{"compound": "zincblende magnesium telluride", "method": "mBJ", "calculated minimum vertical band gap [eV]": 3.481, "experiment": "band gap = 3.6 eV"}
{"compound": "AsS2", "space_group": "C2/m", "method": "PBEsol+D3", "calculated minimum vertical band gap [eV]": 1.081}
{"compound": "2H-molybdenum ditelluride", "method": "TASK", "calculated minimum vertical band gap [eV]": 1.149, "experiment": "smallest direct gap = 1.06 eV (roughly, as the A exciton's energy, at an unstated temperature, by spectroscopic ellipsometry, on exfoliated multilayer flakes)"}
{"compound": "GeIn2S4", "space_group": "C2/m", "method": "HSE06 hybrid DFT", "calculated minimum vertical band gap [eV]": 1.735}
{"compound": "AuBr2ClK2Rb2", "space_group": "P2/m", "method": "HSE06 hybrid DFT", "calculated minimum vertical band gap [eV]": 3.747}
{"compound": "Ca2F2Se", "space_group": "P-3m1", "system": "keeping the Ca2SF2 lattice", "method": "HSE06 hybrid DFT", "calculated minimum vertical band gap [eV]": 4.012, "G_Hill [GPa]": 42.48, "modulus of elasticity (Hill average) [GPa]": 108.7, "elastic stiffness constant C11 [GPa]": 122.4, "elastic stiffness constant C12 [GPa]": 50.09, "elastic stiffness constant C13 [GPa]": 62.70}
{"compound": "C12Cl8N4Se2", "space_group": "C2/m", "method": "HSE06+D3(BJ)", "remark": "doubtful: a missing or small moment may come from starting with too little spin, or none", "calculated minimum vertical band gap [eV]": 0.520}
{"compound": "mercury chromite (HgCr2O4)", "space_group": "I41/amd", "system": "-1% equibiaxial strain in (100)", "method": "evGW0@r2SCAN", "calculated minimum vertical band gap [eV]": 2.308}
{"compound": "CdO4Zn3", "space_group": "P-4m2", "system": "-2.25% equibiaxial strain in (001)", "method": "WC", "remark": "doubtful: the gap is so narrow that the bands may be crossed or inverted", "calculated minimum vertical band gap [eV]": 0.125, "experiment": "CdO4Zn3 (alloy, P63mc): band gap = 2.46 eV (film, near-band-edge luminescence)"}
{"compound": "C6H8Al2O4", "space_group": "P-1", "system": "+1% uniaxial strain along [001]", "method": "B1WC", "calculated minimum vertical band gap [eV]": 4.488}
{"compound": "CuNbO3", "space_group": "C2/m", "system": "under uniaxial strain of +1.5% in the [001] direction", "method": "HSE06 hybrid DFT", "calculated minimum vertical band gap [eV]": 2.307, "experiment": "unstrained CuNbO3 (C2/m): smallest direct gap = 2.09 eV (powder, diffuse reflectance)"}
{"compound": "PtSCl2", "space_group": "P-1", "method": "HSE06 hybrid DFT", "calculated minimum vertical band gap [eV]": 2.894}